With DFT (r2SCAN), we obtain for B27 TiSi(100) (film 13.1 angstroms in thickness) (remark: doubtful: it includes the strain energy of another functional's geometry) a surface formation energy of 2.45 J m⁻².

Calculations on ordered TiS₀.₂₅Se₁.₇₅ (Pm) with PBE+D3(BJ) yield a density of states N(E) averaged over approximately EF ± 0.4 eV of 0.402 states/eV per atom.

With r2SCAN+D3(BJ)-ATM, we obtain for SbI₃Cl₅F₃ (P1) a V/N of 30.3 A^3/atom.

With DFT (r2SCAN), we obtain for Hf substituting for Nb in Ta2NbIr (Fm-3m) (1 in 8) a density of states N(E) averaged over approximately EF ± 0.4 eV of 0.472 states/eV per atom.

Calculations on the (100) surface of HfSnO4 (C2/m) (10.5 Å film) with DFT-PBE yield a CBM depth below vacuum of 4.33 eV.

Calculations on ordered CrAs₀.₅Sb₀.₅(112̄0) (P6̄m2) (film 3.8 angstroms in thickness) with BLYP (remark: doubtful: it includes the strain energy of another functional's geometry) yield a surface formation energy of 0.25 J m⁻².

With DFT-PBEsol, we obtain for a Sn_{As} center (site 4 of 4) in ordered In₀.₂₅Al₀.₇₅As (R3m) (25% Sn-doped) a calculated energy gap between occupied and unoccupied states of 0.000 eV.

Experimentally, bulk SiO2 (P42/mnm) has an optical gap of 8.75 eV (single crystal, 290 K, optical absorption threshold). With r2SCAN+D4, we obtain for the (001) surface of α-cristobalite SiO2 (P43212) (8.8 Å film) a calculated minimum vertical band gap of 4.291 eV.

Calculations on a (100)-cut slab of Ni₃Pt₂ (around 8 Å thick, {211} surface in the parent cubic setting, substitutional Au on the outermost Pt sites) with DFT-PBE yield a workfunction of 5.01 eV.

With DFT-PBEsol, we obtain for Cu₃Co (Pm3̄m) a total magnetic moment per atom of 0.30 μB/atom.

With MACE-MPA-0 (machine-learned potential), we obtain for a neutral V_{As} center (site 5 of 6) in InAlSc₃YAs₆ (Pmm2) (24-atom supercell, referenced to the pure elements) an energy of formation of 1.94 eV.

Measurements on MgSr2B2O6 (C2/m) find an optical gap of 7.21 eV (single crystal, UV cut-off edge in transmission). With HSE06@PBE, we obtain for MgSr₂B₂O₆ (C2/m) a calculated electronic band gap of 6.38 eV.